Simulation summary

We ran DFT (PBE) on BaAlGeH in P3m1 (under biaxial strain of +2% in the (0001) plane) and found that its theoretical band gap is 0.61 eV.

We ran DFT (PBEsol) on In₂AlSb₃ in Imm2 and found that its theoretical band gap is 0.20 eV.

We ran revPBE on delta′-niobium mononitride (under an applied pressure of 12 GPa) and found that its theoretical band gap is 0.00 eV. In the lab, NbN (Fm-3m) at ambient pressure shows a band gap of 0 eV (a metal, no gap).

When rutile stannic oxide (under an applied pressure of 8 GPa) is calculated with HSE06@PBE, the theoretical band gap is 3.15 eV. Experiment gives SnO2 (tetragonal, P42/mnm) at ambient pressure a band gap of 3.6 eV.

We ran WC on CaF2-type platinum dialuminide (under biaxial strain of +0.8% in the (110) plane) and found that its theoretical band gap is 0.00 eV. As measured, unstrained PtAl2 (Fm-3m) has a band gap of 0 eV (a metal, no gap).

When half-Heusler MgCuSb in F-43m is calculated with r2SCAN meta-GGA, the theoretical band gap is 0.00 eV.

When 3C-carborundum is calculated with SCAN, the theoretical band gap is 1.70 eV. As measured, SiC (F-43m) has a band gap of 2.2 eV (β (cubic, diamond-type)).

When HfMoN in P3m1 is calculated with r2SCAN meta-GGA, the theoretical band gap is 0.00 eV.

When WMoC in P3m1 is calculated with revPBE, the theoretical band gap is 0.00 eV.

We ran LDA (VWN)+SOC on fluorite-type lutetium dihydride (under biaxial strain of +0.75% in the (001) plane) and found that its theoretical band gap is 0.00 eV. Experimentally, unstrained LuH2 (cubic fluorite, Fm-3m) has a band gap of 0 eV (metallic, no gap).

When chalcopyrite zinc silicon diarsenide is calculated with DFT (PBEsol), the theoretical band gap is 1.03 eV. In experiments on it, the band gap is 1.7 eV (chalcopyrite, 300 K, direct).

We ran GW (G0W0 from PBE) on aurous sulfide (Au₂S) in Pn-3m (+2% (001) biaxial strain, out-of-plane dimension fixed) and found that its theoretical band gap is 2.69 eV.